Computed values

crystal, space group, theory, mean atomic volume [Å³/atom], observed
orthorhombic ScSbO4, P2_12_12, r2SCAN+rVV10, 11.5, -
L-LiTa3O8, -, r2SCAN meta-GGA, 11.4, LiTa3O8 (C2/c): volume 11.41 Å³/atom (diffraction)